Crystal; Space group; System; Functional; Remark; Result; experiment
CsRbMnF4; Pna21, #33; -; PBE+U; -; E_form -2.95 eV atom⁻¹; -
Al2Pb; P-3m1, #164; -; EAM (force field); -; B0 59 GPa; -
Na2O (sodium oxide); Pn-3m, #224; -; LDA (VWN); -; calculated lowest direct band-gap energy E_dir 0.637 eV; -
SnSSe; -; free-standing 2D crystal, strained -1.2% along both in-plane axes; rev-vdW-DF2; -; "E_strained − E_unstrained 3.128 meV/atom; mean in-plane 2D stress (positive = tensile) -1.027 N/m"; -
HfTiZr2O8; Immm, #71; -; RPBE; doubtful; electron effective mass m* 1.46 m_0; -
Fe2Pt3; I4/mmm, #139; in the unit cell of Fe2Ni3; PBE; -; magnetic moment 1.05 μB per atom; -
FeRu; P4/nmm, #129; +1.5% isotropic strain within the (001) plane; PBEsol; -; "lattice constant a 2.738 Å; lattice constant c 13.07 Å; crystallographic density Dx 10.63 g/cm^3; mean NN distance 2.495 Å; shortest Fe–neighbor distance in the first coordination shell 2.403 Å; distance from Fe to its farthest first-shell neighbor 3.041 Å"; -
TiNiSi; F-43m, #216; uniaxial strain ∥ [111]: +0.8%; HSEsol; -; calculated lowest direct band-gap energy E_dir 1.706 eV; -
HfZr5N6; C2/m, #12; -1% isotropic strain within the (100) plane; PET-OMAD-S (machine-learned potential); -; volume 11.6 A^3/atom; -
GaAlN2; P3m1, #156; +2.4% biaxial strain parallel to (0001), zero out-of-plane strain; PET-OMat-S (machine-learned potential); -; "E_strained − E_unstrained 17.59 meV/atom; average in-plane stress (σxx + σyy)/2 (tensile > 0) 9.995 GPa"; -
SrCaCd2O4; P4/mmm; -; MS2; -; electronic DOS in a window of about ±0.2 eV centered on the Fermi energy 0.090 states/eV per atom; -
cubic strontium hafnate; -; uniaxially strained by +1.6% along [110], zero transverse strain; HSE06@PBE; -; calculated lowest direct band-gap energy E_dir 5.766 eV; SrHfO3 (Pnma): band gap 6.1 eV (film, spectroscopic ellipsometry)